compound; symmetry; system; experiment; theory; result
Mn₂Fe₂Pt₂CoNi; Pc, No. 7; superlattice with 2/2 periodicity; -; PBEsol; "density 12.05 g/cm³; mean distance to the nearest neighbour 2.489 Å; lattice constant a 8.344 Å; lattice constant b 5.310 Å; lattice constant c 4.613 Å; β of the conventional cell 100.5 °"
heazlewoodite-type Ni₃Se₂; -; -; density 7.2 g/cm³ (rhombohedral, pycnometer), a = 6.015, c = 7.286 Å (diffraction); PBEsol; "density 7.638 g/cm³; mean distance to the nearest neighbour 2.338 Å; lattice constant a 5.942 Å; lattice constant c 7.126 Å; mean distance from Se to its 6 nearest neighbours 2.352 Å"
Sr₂TaSnO₆; P4/mmm, No. 123; -; -; r2SCAN; "density 6.958 g/cm³; mean distance to the nearest neighbour 2.190 Å; lattice constant a 4.071 Å; lattice constant c 8.221 Å; mean distance from Sr to its 12 nearest neighbours 2.889 Å"
ZrSeTe; C2/m, No. 12; -; -; PBE+D3(BJ); "density 6.194 g/cm³; mean distance to the nearest neighbour 2.745 Å; lattice constant a 14.19 Å; lattice constant b 3.802 Å; lattice constant c 6.602 Å; β of the conventional cell 116.3 °"
MnFe2Ni; Pmmm; -; -; PBE; "density 7.910 g/cm³; mean distance to the nearest neighbour 2.475 Å; lattice constant a 2.881 Å; lattice constant b 4.026 Å; lattice constant c 4.078 Å; mean distance from Ni to its 8 nearest neighbours 2.486 Å"
CoNiSSe; P3m1, No. 156; superlattice with 1/1 periodicity; -; PBE; "density 6.758 g/cm³; mean distance to the nearest neighbour 2.382 Å; lattice constant a 3.517 Å; lattice constant c 5.246 Å; mean distance from Ni to its 8 nearest neighbours 2.499 Å; mean distance from Co to its 8 nearest neighbours 2.440 Å"
TiNbCo₂Pt₂Al₂; Pmmm, No. 47; superlattice with 1/1 periodicity; -; r2SCAN; "density 10.41 g/cm³; mean distance to the nearest neighbour 2.626 Å; lattice constant a 3.653 Å; lattice constant b 3.773 Å; lattice constant c 8.135 Å; mean distance from Ti to its 12 nearest neighbours 2.695 Å"
NbWTa2S3Te3Se2; P3m1; 2 + 2 superlattice; -; rVV10; "density 7.587 g/cm³; mean distance to the nearest neighbour 2.618 Å; lattice constant a 3.494 Å; lattice constant c 52.80 Å; mean distance from W to its 6 nearest neighbours 2.595 Å; mean distance from Nb to its 6 nearest neighbours 2.627 Å"
SnPbSTe; Pm, No. 6; superlattice with 3/3 periodicity; -; PBE; "density 6.245 g/cm³; mean distance to the nearest neighbour 2.856 Å; lattice constant a 4.650 Å; lattice constant b 4.378 Å; lattice constant c 19.06 Å; β of the conventional cell 93.65 °"
EuIn₂SiGe; P4mm, No. 99; superlattice with 1/1 periodicity; -; PBEsol; "density 5.779 g/cm³; mean distance to the nearest neighbour 2.824 Å; lattice constant a 4.385 Å; lattice constant c 7.207 Å; mean distance from Si to its 5 nearest neighbours 2.948 Å; mean distance from Ge to its 5 nearest neighbours 2.792 Å"
Cd₂ZnSe₃; P3m1, No. 156; -; -; PBEsol; "density 5.566 g/cm³; mean distance to the nearest neighbour 2.537 Å; lattice constant a 4.189 Å; lattice constant c 10.35 Å; mean distance from Se to its 4 nearest neighbours 2.575 Å"
In₄N₂SbAs; Pmm2, No. 25; superlattice with 2/2 periodicity; -; PBEsol; "density 6.353 g/cm³; mean distance to the nearest neighbour 2.346 Å; lattice constant a 3.876 Å; lattice constant b 15.87 Å; lattice constant c 5.813 Å; mean distance from Sb to its 4 nearest neighbours 2.767 Å"
In₄AlGaN₆; Pm, No. 6; superlattice with 1/1 periodicity; -; PBEsol; "density 6.354 g/cm³; mean distance to the nearest neighbour 2.025 Å; lattice constant a 5.878 Å; lattice constant b 3.394 Å; lattice constant c 8.385 Å; β of the conventional cell 90.03 °"
NbWSe₂S₂; P-6m2, No. 187; superlattice with 4/4 periodicity; -; PBE+D3(BJ); "density 7.176 g/cm³; mean distance to the nearest neighbour 2.489 Å; lattice constant a 3.285 Å; lattice constant c 24.70 Å; mean distance from Se to its 3 nearest neighbours 2.559 Å; mean distance from S to its 3 nearest neighbours 2.441 Å"
CoPtCu₂; P4mm, No. 99; -; -; PBE; "density 12.39 g/cm³; mean distance to the nearest neighbour 2.555 Å; lattice constant a 2.695 Å; lattice constant c 7.034 Å; mean distance from Pt to its 12 nearest neighbours 2.665 Å"
InGaAl₂P₄; Pm, No. 6; superlattice with 3/3 periodicity; -; PBEsol; "density 3.498 g/cm³; mean distance to the nearest neighbour 2.379 Å; lattice constant a 6.784 Å; lattice constant b 3.923 Å; lattice constant c 19.39 Å; β of the conventional cell 90.04 °"
PdPtGeSi; Pmc2₁, No. 26; superlattice with 1/1 periodicity; -; r2SCAN; "density 10.66 g/cm³; mean distance to the nearest neighbour 2.439 Å; lattice constant a 3.599 Å; lattice constant b 6.126 Å; lattice constant c 5.685 Å; mean distance from Pd to its 6 nearest neighbours 2.554 Å"
CoPdPtNi₂; Pm, No. 6; superlattice with 1/1 periodicity; -; PBEsol; "density 12.78 g/cm³; mean distance to the nearest neighbour 2.526 Å; lattice constant a 4.553 Å; lattice constant b 2.625 Å; lattice constant c 10.51 Å; β of the conventional cell 98.38 °"
Cs₂Pb₂Br₃Cl₃; R-3m, No. 166; superlattice with 2/2 periodicity; -; PBEsol; "density 4.511 g/cm³; mean distance to the nearest neighbour 3.083 Å; lattice constant a 8.112 Å; lattice constant c 39.77 Å; mean distance from Cl to its 2 nearest neighbours 2.811 Å; mean distance from Br to its 2 nearest neighbours 2.929 Å"
Sn₂Ge₂SeSTe₂; Pm, No. 6; superlattice with 1/1 periodicity; -; rev-vdW-DF2; "density 5.630 g/cm³; mean distance to the nearest neighbour 2.682 Å; lattice constant a 4.774 Å; lattice constant b 4.092 Å; lattice constant c 11.31 Å; β of the conventional cell 90.22 °"
Ta4Se7S; Cm; -; -; PBE+D3(BJ); "density 8.548 g/cm³; mean distance to the nearest neighbour 2.559 Å; lattice constant a 25.92 Å; lattice constant b 3.406 Å; lattice constant c 5.914 Å; β of the conventional cell 103.1 °"
Ti2TaNbCu2Ru2; Pmm2; 2 + 2 superlattice; -; r2SCAN; "density 9.725 g/cm³; mean distance to the nearest neighbour 2.646 Å; lattice constant a 4.385 Å; lattice constant b 6.227 Å; lattice constant c 8.739 Å; mean distance from Ru to its 8 nearest neighbours 2.696 Å"
TiSnSe₂S₂; P3m1, No. 156; superlattice with 2/2 periodicity; -; PBE+D3(BJ); "density 4.866 g/cm³; mean distance to the nearest neighbour 2.546 Å; lattice constant a 3.605 Å; lattice constant c 11.79 Å; mean distance from S to its 3 nearest neighbours 2.501 Å; mean distance from Se to its 3 nearest neighbours 2.635 Å"
HfZrS₂TeSe; P3m1, No. 156; superlattice with 4/4 periodicity; -; PBE+D3(BJ); "density 6.241 g/cm³; mean distance to the nearest neighbour 2.623 Å; lattice constant a 3.699 Å; lattice constant c 48.54 Å; mean distance from Hf to its 3 nearest neighbours 2.538 Å; mean distance from Zr to its 3 nearest neighbours 2.543 Å"